First-principles data

1. ordered GeSe₀.₅Te₀.₅ (R3m), neutral Ge on the Se site (GeSe), 28 atoms per supercell: r²SCANh calculated largest eigenvalue gap in the neighborhood of the Fermi level 0.629 eV, calculated energy separation between the highest filled and lowest empty states 0.000 eV
2. MnTiVSe₄ (P1), substitutional Zr impurity at the Ti site (Zr_Ti), 1-in-4 replacement: HSE calculated largest eigenvalue gap in the neighborhood of the Fermi level 0.967 eV, calculated energy separation between the highest filled and lowest empty states 0.967 eV, total magnetization of the cell 0.000 μB, maximum atom-resolved spin moment 4.524 μB
3. CsB₃H₃ (Fm-3m), neutral H vacancy (VH), 28 atoms per supercell: GGA-PBEsol calculated largest eigenvalue gap in the neighborhood of the Fermi level 1.144 eV, calculated energy separation between the highest filled and lowest empty states 1.144 eV
4. cubic NaO₃Cl, substitutional Sr impurity at the Na site (SrNa), 1-in-8 replacement: AM05 calculated largest eigenvalue gap in the neighborhood of the Fermi level 4.562 eV, calculated energy separation between the highest filled and lowest empty states 0.000 eV
5. CuInHf₂O₆ (R3): DD-r²SCANH calculated largest eigenvalue gap in the neighborhood of the Fermi level 3.606 eV, calculated energy separation between the highest filled and lowest empty states 3.606 eV
6. Cd2GeSiP4 (I-4), Se substituting for P, 1 in 20: r²SCAN calculated largest eigenvalue gap in the neighborhood of the Fermi level 1.381 eV, calculated energy separation between the highest filled and lowest empty states 0.000 eV
7. stannite-type copper zinc tin sulphide, substitutional Rh impurity at the Sn site (RhSn), 1-in-5 replacement: LDA calculated largest eigenvalue gap in the neighborhood of the Fermi level 0.257 eV, calculated energy separation between the highest filled and lowest empty states 0.000 eV
8. UCdO₄ (R-3m), substitutional Tl impurity at the Cd site (TlCd), 1-in-4 replacement: r²SCAN calculated largest eigenvalue gap in the neighborhood of the Fermi level 1.236 eV, calculated energy separation between the highest filled and lowest empty states 0.199 eV
9. SrMgSe₂ (R-3m), substitutional La impurity at the Sr site (LaSr), 1-in-7 replacement: HSE calculated largest eigenvalue gap in the neighborhood of the Fermi level 2.829 eV, calculated energy separation between the highest filled and lowest empty states 0.000 eV
10. Ba3Ti2SnO9 (Cmm2), neutral O interstitial, 30-atom cell: r²SCAN calculated largest eigenvalue gap in the neighborhood of the Fermi level 2.805 eV, calculated energy separation between the highest filled and lowest empty states 2.805 eV
11. ordered Sn₀.₁₈₇₅Si₀.₈₁₂₅ (Pm): HSE12s+SOC calculated largest eigenvalue gap in the neighborhood of the Fermi level 0.385 eV, calculated energy separation between the highest filled and lowest empty states 0.385 eV
12. MgHgSe2 (P1): AM05 calculated largest eigenvalue gap in the neighborhood of the Fermi level 0.924 eV, calculated energy separation between the highest filled and lowest empty states 0.924 eV
13. InGa4Al3P8 (P-4m2): HSE calculated largest eigenvalue gap in the neighborhood of the Fermi level 2.136 eV, calculated energy separation between the highest filled and lowest empty states 2.136 eV
14. Na₂PtTe₂ (Cmc2₁), neutral Te vacancy (VTe) (7-fold site), 30 atoms per supercell: DD-r²SCANH calculated largest eigenvalue gap in the neighborhood of the Fermi level 0.960 eV, calculated energy separation between the highest filled and lowest empty states 0.960 eV
15. B-ditantalum pentoxide (C2/c), substitutional Ge impurity at the Ta site (GeTa), 1-in-8 replacement: revPBE0 (remark: doubtful) calculated largest eigenvalue gap in the neighborhood of the Fermi level 3.088 eV [observed: undoped Ta2O5 (phase not stated): band gap 3.9 eV]
16. Rb₂HgSnTe₄ (I-42m), substitutional Cs impurity at the Rb site (CsRb), 1-in-8 replacement: HSE calculated largest eigenvalue gap in the neighborhood of the Fermi level 1.459 eV, calculated energy separation between the highest filled and lowest empty states 1.459 eV
17. KLiCrO₄ (I-4), substitutional Mo impurity at the Cr site (MoCr), 1-in-4 replacement: HSE calculated largest eigenvalue gap in the neighborhood of the Fermi level 4.666 eV, calculated energy separation between the highest filled and lowest empty states 4.666 eV
18. CaSn₂S₄ (Ama2), neutral S vacancy (VS) (3-fold site), 28 atoms per supercell: RS-DDH calculated largest eigenvalue gap in the neighborhood of the Fermi level 1.946 eV, calculated energy separation between the highest filled and lowest empty states 1.946 eV
19. In₅GaTeSe₅ (P3m1), neutral H in an interstitial position (Hᵢ), 36 atoms per supercell: LDA calculated largest eigenvalue gap in the neighborhood of the Fermi level 0.225 eV, calculated energy separation between the highest filled and lowest empty states 0.000 eV
20. Cd₃ZnSeTe₃ (Pm), neutral Se on the Te site (SeTe) (next to 3 Cd and 1 Zn), 32 atoms per supercell: GGA-PBEsol calculated largest eigenvalue gap in the neighborhood of the Fermi level 0.515 eV, calculated energy separation between the highest filled and lowest empty states 0.515 eV
21. AgMnBr₃ (C2/m), neutral Mn on the Ag site (MnAg), 30 atoms per supercell: HSE calculated largest eigenvalue gap in the neighborhood of the Fermi level 2.853 eV, calculated energy separation between the highest filled and lowest empty states 0.363 eV, total magnetization of the cell 34 μB, maximum atom-resolved spin moment 4.556 μB
22. VMoNbS₆, two-dimensional crystal: HISS calculated largest eigenvalue gap in the neighborhood of the Fermi level 1.182 eV, calculated energy separation between the highest filled and lowest empty states 0.643 eV
23. InGa₂As₃ (P-4m2): DD-RSH-CAM calculated largest eigenvalue gap in the neighborhood of the Fermi level 0.852 eV, calculated energy separation between the highest filled and lowest empty states 0.852 eV
24. ZrPtSSe₃ (Pm), neutral S on the Se site (SSe) (site 3 of 3), 24 atoms per supercell: v2-sregTM calculated largest eigenvalue gap in the neighborhood of the Fermi level 0.435 eV, calculated energy separation between the highest filled and lowest empty states 0.435 eV
25. Ga₃AlSe₂S₂ (P3m1): HSE06+D3(BJ) calculated largest eigenvalue gap in the neighborhood of the Fermi level 2.020 eV, calculated energy separation between the highest filled and lowest empty states 2.020 eV
26. tetragonal strontium titanium trioxide, substitutional Pd impurity at the Ti site (PdTi), 1-in-8 replacement: TASK calculated largest eigenvalue gap in the neighborhood of the Fermi level 1.539 eV, calculated energy separation between the highest filled and lowest empty states 1.539 eV [observed: SrTiO3 (perovskite, I4/mcm): band gap 3.25 eV (single crystal, 8 K, time-gated photoluminescence)]
27. SrCaTi2O6 (Pmc21), S substituting for O (site 4 of 4), 1 in 24: GGA-PBEsol (remark: doubtful: the cell isn't fully relaxed) calculated largest eigenvalue gap in the neighborhood of the Fermi level 2.194 eV, calculated energy separation between the highest filled and lowest empty states 2.194 eV
28. wurtzite magnesium telluride: r²SCANh calculated largest eigenvalue gap in the neighborhood of the Fermi level 3.611 eV, calculated energy separation between the highest filled and lowest empty states 3.611 eV [observed: band gap 3.49 eV (β, wurtzite, direct)]
29. orthorhombic AgCNS, substitutional Te impurity at the S site (TeS), 1-in-8 replacement: GGA-PBEsol calculated largest eigenvalue gap in the neighborhood of the Fermi level 1.963 eV, calculated energy separation between the highest filled and lowest empty states 1.963 eV [observed: AgCNS (C2/c): band gap 3.4 eV (powder, nanostructure, diffuse reflectance)]
30. ZrMo2O8 (P-3m1), Pd substituting for Mo, 16.7% Pd: HSE03 calculated largest eigenvalue gap in the neighborhood of the Fermi level 2.221 eV, calculated energy separation between the highest filled and lowest empty states 2.221 eV
31. ordered MoS₁.₅Se₀.₅ (P-6m2), neutral S vacancy (VS) (site 3 of 3), 36 atoms per supercell: HSE calculated largest eigenvalue gap in the neighborhood of the Fermi level 0.625 eV, calculated energy separation between the highest filled and lowest empty states 0.625 eV [observed: MoS1.5Se0.5 (alloy, P63/mmc): optical gap 1.79 eV (1 layer, photoluminescence)]
32. HfZrS₂Se₂ (P2₁/m): r²SCANh calculated largest eigenvalue gap in the neighborhood of the Fermi level 1.466 eV, calculated energy separation between the highest filled and lowest empty states 1.466 eV